crystal & symmetry & functional & result & experiment \\
\hline
scheelite-type CaMoO₄ & I4₁/a & r²SCAN+D4 & lattice parameter along the a axis 5.208 Å; cell length c 11.332 Å & a = 5.24, c = 11.46 Å (H0_4) \\
Na₂Ti₆O₁₃ & C2/m & HSE06 & lattice parameter along the a axis 15.117 Å; unit-cell edge length b 3.720 Å; cell length c 9.167 Å; unit cell parameter beta 99.12 degrees & - \\
Y₅Pb₃ & P6₃/mcm & rVV10 & lattice parameter along the a axis 9.113 Å; cell length c 6.663 Å & - \\
OsSe₂ & Pa3̄ & optB86b-vdW & lattice parameter along the a axis 5.993 Å & a = 5.945 Å (pyrite type) \\
CdSb & Pbca & r2SCAN & lattice parameter along the a axis 6.560 Å; unit-cell edge length b 8.311 Å; cell length c 8.646 Å & a = 6.47 Å (300 K, on the paper's own axes) \\
SrMgSnSe₄ & Fdd2 & HSEsol & lattice parameter along the a axis 21.649 Å; unit-cell edge length b 21.828 Å; cell length c 13.335 Å & a = 21.76, b = 21.858, c = 13.406 Å (293 K, diffraction, on the paper's own axes) \\
ErCl3 & C2/m & PBE & lattice parameter along the a axis 6.904 Å; unit-cell edge length b 11.950 Å; unit cell parameter beta 108.17 degrees & - \\
type-I clathrate K₄Si₂₃ & - & optB86b-vdW & lattice parameter along the a axis 10.303 Å & a = 10.3 Å (diffraction) \\
hexagonal Sc₃In & - & rev-vdW-DF2 & lattice parameter along the a axis 6.354 Å; cell length c 5.173 Å & a = 6.421 Å (Ni3Sn type) \\
Na2MnGe2Se6 & I4/mcm & vdW-DF3-opt2 & lattice parameter along the a axis 7.725 Å; cell length c 18.891 Å & a = 7.772, c = 19.077 Å (153 K, diffraction) \\
rock-salt AgCl & - & HSE06 & lattice parameter along the a axis 5.613 Å & a = 5.556 Å (rock salt) \\
Ba₂ZnWO₆ & Fm3̄m & optB86b-vdW & lattice parameter along the a axis 8.129 Å & a = 8.118 Å (powder XRD) \\